Simulation summary

formula; symmetry; system; experimental value; method; remark; result
zinc-blende CdTe; F-43m; -; band gap = 1.47 eV (300 K); r²SCAN; -; calculated lowest direct bandgap 1.156 eV
Eu3PBi; P-6m2; on the lattice of Ba3PBi; -; r²SCAN; -; magnetization M 4.20 Bohr magnetons per atom
tetragonal O5 Si1 Zn3; P4/nmm, tetragonal; -; -; PBEsol+D3(BJ); -; m_e* 0.27 m₀
trigonal ordered SnSSe0.5Te0.5; P3m1, trigonal; strained +2.25% in shear between [11-20] and [1-100]; -; LDA; -; mean density of states in a window of roughly ±0.2 eV centred on E_F 0.241 states/eV per atom
hexagonal Ti2Al3C4 (titanium aluminum carbide); P63/mmc, hexagonal; (11-20)-plane biaxial strain: +0.5%; -; GGA-PBE; -; "a-axis lattice constant 3.265 Å; lattice parameter c 21.44 Å; crystal density 3.785 g/cm³; mean distance to the closest neighbouring atom 2.049 Å; d_min(Al–first shell) 1.881 Å; longest center-to-vertex distance in the Al coordination polyhedron 2.058 Å"
monoclinic O8 Si3 Ti1; C2/m, monoclinic; -; -; GGA-PBEsol; -; m_h* (harmonic average over directions) 1.476 m₀
GeSiO4; F-43m; -; -; GGA-PBEsol; doubtful; m_h* (harmonic average over directions) 1.701 m₀
orthorhombic LuScInN3 (lutetium scandium indium nitride); Imm2, orthorhombic; -; -; PET-MAD-S 1.6+D3(BJ) (machine-learned potential); -; formation energy from the elements -1.50 eV per atom
MgZn3Te4; Pmm2; -; MgZn3Te4 (alloy, F-43m): band gap = 2.4 eV (UV-vis-NIR transmittance); HSE06@PBE; -; calculated VBM–CBM gap 2.09 eV
monoclinic ordered WSe0.25S1.75; Cm, monoclinic; -; -; PET-OMat-S+D3(BJ) (machine-learned potential); -; average volume per atom 17.9 Å³/atom
cubic CsCaH3 (cesium calcium hydride); Pm-3m, cubic; (111)-plane biaxial strain: +2%; -; GGA-PBEsol; -; average volume per atom 19.2 Å³/atom
trigonal C2 Ge1 Ti1; P3m1, trigonal; -; -; GGA-PBE; -; m_e* 0.67 m₀
monoclinic CoPtSi2 (cobalt platinum silicide); P21, monoclinic; -; -; GGA-PBE; -; average volume per atom 12.8 Å³/atom
trigonal Al2 N1 P1; P3m1, trigonal; -; -; B3LYP; -; calculated lowest direct bandgap 0.779 eV
cubic Ru-Ta-Sn compound Ru2TaSn; Fm-3m, cubic; -; -; MACE-MPA-0 (machine-learned potential); -; formation energy from the elements -0.29 eV per atom
ZnSiN2; R-3m; -2% biaxial strain in the (0001) plane; -; HSE06@PBE; -; calculated VBM–CBM gap 3.74 eV